{"formula": "GaAl2N3", "sg": "Imm2", "xc": "DFT (PBEsol)", "a [angstrom]": 3.127, "b [angstrom]": 9.377, "unit-cell parameter c [angstrom]": 4.415, "density [g/cm3]": 4.251, "mean nearest-neighbour (NN) spacing [angstrom]": 1.901, "minimum nearest-neighbour distance [angstrom]": 1.890}
{"formula": "WMoS₂Se₂", "sg": "P3̄m1", "case": "Fe atom occupying a W lattice site (FeW), substitution level 1/6", "xc": "r²SCAN+D3(BJ)", "a [angstrom]": 3.239, "unit-cell parameter c [angstrom]": 25.26, "average distance from the dopant site to its 6 nearest neighbors [angstrom]": 2.456, "relative change in volume per atom [%]": -0.247}
{"formula": "In₂AlP₂Sb", "sg": "I4mm", "xc": "DFT (PBE)", "a [angstrom]": 3.708, "unit-cell parameter c [angstrom]": 20.67, "density [g/cm3]": 5.147, "mean nearest-neighbour (NN) spacing [angstrom]": 2.623, "minimum nearest-neighbour distance [angstrom]": 2.538}
{"formula": "Ca₂Mn₃O₈", "sg": "C2/m", "xc": "DFT (PBEsol)", "remark": "not the ground state", "a [angstrom]": 10.95, "b [angstrom]": 5.803, "unit-cell parameter c [angstrom]": 4.916, "density [g/cm3]": 4.210, "mean nearest-neighbour (NN) spacing [angstrom]": 1.932, "conventional unit cell angle β [°]": 109.6, "measured": "a = 11.023, b = 5.846, c = 4.943 Å (300 K, neutron powder diffraction, on the paper's own axes)"}
{"formula": "manganese sulfide", "sg": "Fm3̄m", "case": "Cr atom occupying a Mn lattice site (CrMn), 12.5% Cr doping", "xc": "DFT (PBEsol)", "remark": "not the ground state", "a [angstrom]": 4.941, "average distance from the dopant site to its 6 nearest neighbors [angstrom]": 2.439, "relative change in volume per atom [%]": -0.581}
{"formula": "dicobalt boride", "sg": "I4/mcm", "case": "Cl atom occupying a B lattice site (ClB), substitution level 1/8", "xc": "DFT (PBEsol)", "a [angstrom]": 4.955, "unit-cell parameter c [angstrom]": 4.263, "average distance from the dopant site to its 10 nearest neighbors [angstrom]": 2.250, "relative change in volume per atom [%]": 4.334}
{"formula": "tantalum pentoxide", "sg": "Cmmm", "case": "N atom occupying an O lattice site (NO) (site 3 of 3), 10% N doping", "xc": "DFT (PBE)", "a [angstrom]": 3.858, "b [angstrom]": 13.30, "unit-cell parameter c [angstrom]": 3.902, "average distance from the dopant site to its 2 nearest neighbors [angstrom]": 1.949, "relative change in volume per atom [%]": 1.129}
{"formula": "ordered Mg₀.₃₇₅Zn₀.₆₂₅O", "sg": "Amm2", "xc": "DFT-LDA", "a [angstrom]": 3.195, "b [angstrom]": 12.74, "unit-cell parameter c [angstrom]": 8.962}
{"formula": "Ta2CS", "sg": "R-3m", "xc": "DFT (PBEsol)", "a [angstrom]": 3.233, "unit-cell parameter c [angstrom]": 17.86, "density [g/cm3]": 12.51, "mean nearest-neighbour (NN) spacing [angstrom]": 2.287, "minimum nearest-neighbour distance [angstrom]": 2.169}
{"formula": "palladium disulfide", "sg": "Pbca", "case": "Rh atom occupying a Pd lattice site (RhPd), substitution level 1/8", "xc": "PBE+D3(BJ)", "a [angstrom]": 5.851, "b [angstrom]": 5.836, "unit-cell parameter c [angstrom]": 5.879, "average distance from the dopant site to its 4 nearest neighbors [angstrom]": 2.401, "relative change in volume per atom [%]": -8.121}
{"formula": "thorium germanate", "sg": "I4₁/amd", "case": "La atom occupying a Th lattice site (LaTh), substitution level 1/6", "xc": "DFT (r2SCAN)", "a [angstrom]": 7.261, "unit-cell parameter c [angstrom]": 6.590, "average distance from the dopant site to its 8 nearest neighbors [angstrom]": 2.481, "relative change in volume per atom [%]": 0.589}
{"formula": "A15 Mo3Os", "sg": "Pm-3n", "xc": "DFT (PBEsol)", "a [angstrom]": 4.943, "measured": "a = 4.969 Å (β-W type, at 25 at.% Os)"}
{"formula": "AlSn₁₅Te₁₆", "sg": "Im3̄m", "xc": "DFT (PBEsol)", "a [angstrom]": 12.52}
{"formula": "NaLiBa₂As₂", "sg": "P6̄2m", "xc": "DFT (PBE)", "a [angstrom]": 8.039, "unit-cell parameter c [angstrom]": 9.484}
{"formula": "HfZrTiN₃", "sg": "C2", "case": "C atom occupying a N lattice site (CN) (site 3 of 3), substitution level 1/15", "xc": "DFT (r2SCAN)", "a [angstrom]": 5.484, "b [angstrom]": 9.485, "unit-cell parameter c [angstrom]": 3.163, "average distance from the dopant site to its 6 nearest neighbors [angstrom]": 2.211, "relative change in volume per atom [%]": 0.557}
{"formula": "beta-titanium trichloride", "sg": "P6₃/mcm", "case": "Mn atom occupying a Ti lattice site (MnTi), substitution level 1/6", "xc": "rev-vdW-DF2", "a [angstrom]": 6.167, "unit-cell parameter c [angstrom]": 5.762, "average distance from the dopant site to its 6 nearest neighbors [angstrom]": 2.489, "relative change in volume per atom [%]": 1.583}
{"formula": "RuCo4Si10", "sg": "C2/m", "xc": "DFT (PBE)", "a [angstrom]": 6.694, "b [angstrom]": 19.05, "unit-cell parameter c [angstrom]": 3.799}
{"formula": "indium monosulfide", "sg": "Pnnm", "case": "As atom occupying a S lattice site (AsS), 25% As doping", "xc": "DFT (PBE)", "a [angstrom]": 5.605, "b [angstrom]": 10.00, "unit-cell parameter c [angstrom]": 4.087, "average distance from the dopant site to its 3 nearest neighbors [angstrom]": 2.659, "relative change in volume per atom [%]": 10.91}
{"formula": "Ge₃Si₃P₄As₂", "case": "freestanding sheet", "xc": "DFT (PBEsol)", "a [angstrom]": 3.608, "b [angstrom]": 20.95, "vertical distance between the top and bottom atoms [angstrom]": 4.981}
{"formula": "TaSiC2", "sg": "P63mc", "xc": "DFT (PBEsol)", "a [angstrom]": 3.190, "unit-cell parameter c [angstrom]": 11.05, "density [g/cm3]": 7.949, "mean nearest-neighbour (NN) spacing [angstrom]": 1.956, "minimum nearest-neighbour distance [angstrom]": 1.924}
{"formula": "ordered GaTe₀.₅Se₀.₅", "case": "freestanding sheet", "xc": "DFT (r2SCAN)", "a [angstrom]": 3.936, "mean nearest-neighbour (NN) spacing [angstrom]": 2.504, "vertical distance between the top and bottom atoms [angstrom]": 4.836, "avg. distance from Te to its 3 NNs [angstrom]": 2.628}
{"formula": "Pb₃SiC₂", "case": "F atom occupying a C lattice site (FC) (4-fold site) in a sheet, substitution level 1/8", "xc": "DFT (PBEsol)", "a [angstrom]": 3.307, "vertical distance between the top and bottom atoms [angstrom]": 9.891, "average distance from the dopant site to its 4 nearest neighbors [angstrom]": 2.593, "relative change in area per atom [%]": -2.760}
{"formula": "CaZnO₂", "sg": "P4̄m2", "xc": "DFT (PBEsol)", "a [angstrom]": 3.819, "unit-cell parameter c [angstrom]": 3.538}
{"formula": "AgLiTcCl₆", "sg": "R3", "case": "Ni atom occupying a Li lattice site (NiLi), substitution level 1/4", "xc": "DFT (PBEsol)", "remark": "doubtful: the cells may be in different spin or electronic states, so their differences needn't come from the stated change", "a [angstrom]": 6.233, "unit-cell parameter c [angstrom]": 17.66, "relative change in volume per atom [%]": 2.818}
{"formula": "D03 Fe3Ga", "sg": "Fm-3m", "xc": "DFT (PBEsol)", "a [angstrom]": 5.666, "density [g/cm3]": 8.663, "mean nearest-neighbour (NN) spacing [angstrom]": 2.454, "minimum nearest-neighbour distance [angstrom]": 2.454, "measured": "a = 5.812 Å"}
{"formula": "Sb2BiBrI2", "sg": "P21", "xc": "DFT (PBE)", "a [angstrom]": 4.446, "b [angstrom]": 9.982, "unit-cell parameter c [angstrom]": 10.35, "density [g/cm3]": 5.685, "mean nearest-neighbour (NN) spacing [angstrom]": 3.021, "conventional unit cell angle β [°]": 90.01}
{"formula": "MnTiO3", "sg": "R3c", "case": "Ni substituting for Mn, 1 in 8", "xc": "DFT (PBEsol)", "a [angstrom]": 5.079, "unit-cell parameter c [angstrom]": 13.84, "average distance from the dopant site to its 6 nearest neighbors [angstrom]": 2.068, "relative change in volume per atom [%]": -0.797}
{"formula": "TiSnS₃Se", "sg": "P3m1", "case": "Te atom occupying a Se lattice site (TeSe), substitution level 1/4", "xc": "PBE+D3(BJ)", "a [angstrom]": 3.567, "unit-cell parameter c [angstrom]": 11.86, "average distance from the dopant site to its 3 nearest neighbors [angstrom]": 2.801, "relative change in volume per atom [%]": 1.884}
{"formula": "silicon carbide", "sg": "Cm", "case": "Sb atom occupying a Si lattice site (SbSi) (site 4 of 6), 8.33% Sb doping", "xc": "DFT (PBEsol)", "a [angstrom]": 16.28, "b [angstrom]": 3.110, "unit-cell parameter c [angstrom]": 5.506, "average distance from the dopant site to its 2 nearest neighbors [angstrom]": 2.108, "relative change in volume per atom [%]": 3.129}
{"formula": "ordered PbS₀.₈Te₀.₂", "sg": "C2/m", "xc": "DFT (PBE)", "a [angstrom]": 14.30, "b [angstrom]": 4.317, "unit-cell parameter c [angstrom]": 10.62, "density [g/cm3]": 7.518, "mean nearest-neighbour (NN) spacing [angstrom]": 2.985, "conventional unit cell angle β [°]": 119.5}
{"formula": "TaNbW₂C₄", "sg": "P3m1", "xc": "DFT (PBEsol)", "a [angstrom]": 3.094, "unit-cell parameter c [angstrom]": 10.43}
{"formula": "InSc2N3", "sg": "Immm", "xc": "DFT (PBEsol)", "a [angstrom]": 3.220, "b [angstrom]": 4.539, "unit-cell parameter c [angstrom]": 9.579, "density [g/cm3]": 5.853, "mean nearest-neighbour (NN) spacing [angstrom]": 2.225, "minimum nearest-neighbour distance [angstrom]": 2.203}